Simulation summary

In the lab, Sr2Fe3O3Se2 (Pbam) shows an ordered moment of 3.47 μB (for Fe, 2 K, neutron powder diffraction). With r2SCAN meta-GGA, we obtain for Sr2Fe3O3Se2 (space group Pbam) a maximum integrated spin magnetization within an atomic sphere of 3.19 μB and an energy change from the most favourable altermagnetic order to the most favourable competing order of -32 meV per magnetic atom.
With r2SCAN+U, we obtain for trigonal SrNpZrO₆ (space group P3̄1c, No. 163) a volume per atom of 15.7 Å^3/atom.